First-principles data

Ga5InP6 (R3), neutral In-on-Ga antisite (site 1 of 3), supercell size: 24 atoms by HSE -> theoretical widest gap near the Fermi level 2.119 eV, theoretical gap between filled and empty levels 2.119 eV
Ti4Sr4O11 (Pmm2) by GGA-PBEsol -> density of states within about 0.4 eV of the Fermi level 0.288 states/eV per atom, spin polarisation near the Fermi level 7.23 %, largest spin moment on one atom 0.170 μB
GaZn2Y3 (P4/mmm), (110) face, slab thickness = 9.9 Å by GGA-PBEsol -> surface energy 1.19 J/m²
Ag2RhF8 (C2/m), (100) face, slab thickness = 14.5 Å by GGA-PBEsol -> theoretical band gap 0.00 eV
CrP2 (C2/m), (100) face, slab thickness = 17.6 Å by GGA-PBEsol -> work function 4.63 eV
ordered Mg0.25Zn0.75Te (Amm2), Ag incorporated on the Zn sublattice (site 2 of 2), site fraction 1/12 by r2SCAN+D3(BJ) -> substitution energy 1.49 eV
Zr2Y3CaN6 (C2/m), (100) face, slab thickness = 21.3 Å by GGA-PBEsol -> surface energy 1.33 J/m²
ordered HgS0.4Te0.6 (I-4m2), As incorporated on the S sublattice, site fraction 1/10 by LDA (remark: doubtful: it includes the strain energy of another functional's geometry) -> substitution energy 1.22 eV
LaIr (P63/mmc), (10-10) surface, 11.5 Å film by HSE -> theoretical band gap 0.00 eV
chalcopyrite AlCuS2, Pt incorporated on the Cu sublattice, site fraction 1/8 by r²SCAN -> substitution energy 1.98 eV
CdGeTeO6 (P312), (11-20) face, slab thickness = 10.1 Å by r²SCAN -> ionization energy 7.54 eV
InSc6Mg (P4/mmm), Ta incorporated on the Sc sublattice (next to 2 In, 2 Mg and 8 Sc), site fraction 1/24 by PET-MAD-S 1.6 (machine-learned potential) -> substitution energy 0.85 eV
FeSn4 (P4/mcc), (101) surface, 8.5 Å film by GGA-PBEsol -> density of states within about 0.2 eV of the Fermi level 0.679 states/eV per atom, spin polarisation near the Fermi level -15.80 %, largest spin moment on one atom 1.704 μB
SnNb4C2P (P-6m2), Al incorporated on the Sn sublattice, site fraction 1/4 by HSE -> density of states within about 0.4 eV of the Fermi level 0.350 states/eV per atom
Co2RhMo (P3m1), (11-20) face, slab thickness = 5.3 Å by GGA-PBEsol -> density of states within about 0.2 eV of the Fermi level 1.278 states/eV per atom, spin polarisation near the Fermi level -32.29 %, largest spin moment on one atom 1.922 μB
In2Te5(II), two-dimensional (2D) nanosheet, 1-layer slab by PET-MAD-S 1.6+D3(BJ) (machine-learned potential) -> cleavage energy 0.32 J/m²
GeSe (R-3m), two-dimensional (2D) nanosheet, 4 monolayers by MVS -> theoretical smallest direct gap 0.805 eV; vs lab value: GeSe (Pnma): smallest direct gap = 1.52 eV (nanostructure, 4 layers, diffuse reflectance)
Sc3InN2 (P63/mmc), As substituting for N, 1 in 12 by GGA-PBEsol -> substitution energy 3.34 eV
Sr2HfS4 (Pbam), (100) surface, 10.9 Å film by GGA-PBEsol -> electron affinity 3.60 eV
rock-salt CdO, Sc incorporated on the Cd sublattice, site fraction 1/16 by r²SCAN -> lattice constant a 4.724 Å, mean distance from the doped site to its 6 nearest neighbours 2.183 Å, change in volume per atom -0.014 %
Ga4Cu3Sr2Ge (P-4m2), Si incorporated on the Ga sublattice (site 1 of 3), 25% Si-doped by HISS -> density of states within about 0.4 eV of the Fermi level 0.249 states/eV per atom
Mg2SiO4 (Fddd), (010) face, slab thickness = 7.0 Å by r²SCAN -> electron affinity 3.38 eV
MoPdP2 (P63/mmc), neutral Pd-on-Mo antisite, supercell size: 32 atoms by r²SCAN -> mean outward shift of the defect site's first shell of neighbours -0.006 Å, largest shift of a host atom 0.166 Å
AlPS3Se (P1), Hg substituting for Al, 1 in 6 by PET-OMat-S (machine-learned potential) -> substitution energy 2.71 eV